We ran PET-MAD-S 1.6 (machine-learned potential) on TlBiF$_6$ (No. 148) and found that its E$_{form}$ is -2.27 eV atom⁻¹.
We ran r2SCAN meta-GGA on NiRh$_4$Sr$_2$P$_3$ (No. 115) and found that its electronic density of states near the Fermi level (within about 0.2 eV) is 0.558 states/eV per atom, its degree of spin polarisation around E$_F$ is 1.76 % and its max. atomic spin moment m$_s$ is 0.584 Bohr magnetons.
When Al$_4$BP$_5$ (No. 119) (constrained to the Ga$_4$BP$_5$ lattice) is calculated with SCAN+rVV10, the calculated VBM–CBM gap is 1.23 eV.
When Cr$_3$Sr$_2$As$_2$O$_2$ (No. 139) (opposite spins on successive (100) layers) is calculated with DFT (PBEsol), the electronic density of states near the Fermi level (within about 0.4 eV) is 0.517 states/eV per atom and the total energy with respect to the ferromagnetically initialized calculation is -129.0 meV per Cr atom.
When In3Al2N3As2 (Cm) is calculated with AM05, the E$_{form}$ is -0.29 eV atom⁻¹.
When InSe (P63/mmc) is measured, the band gap is 1.27 eV (300 K, optical absorption). We ran r2SCAN+D4 on β-InSe and found that its calculated VBM–CBM gap is 0.88 eV.
We ran r2SCAN meta-GGA on Ga$_2$In$_3$NAs$_4$ (No. 8) and found that its volume is 23.2 Å^3/atom.
In experiments on Cu (Fm-3m) at ambient pressure, the volume is 11.49 Å³/atom (180 K, diffraction). We ran HSE06 hybrid DFT on bcc Cu (pressure: 2 GPa) and found that its volume is 11.8 Å^3/atom.